ZrTe5 (Cmcm): theory against experiment

### Lattice thermal conductivity at 300 K
| source | value | notes |
|---|---|---|
| r²SCAN+rVV10 | 2.1 W/(m K) | calculated |
| experiment | 2.2 W/(m K) | thermal conductivity, polycrystal, 295 K, PPMS |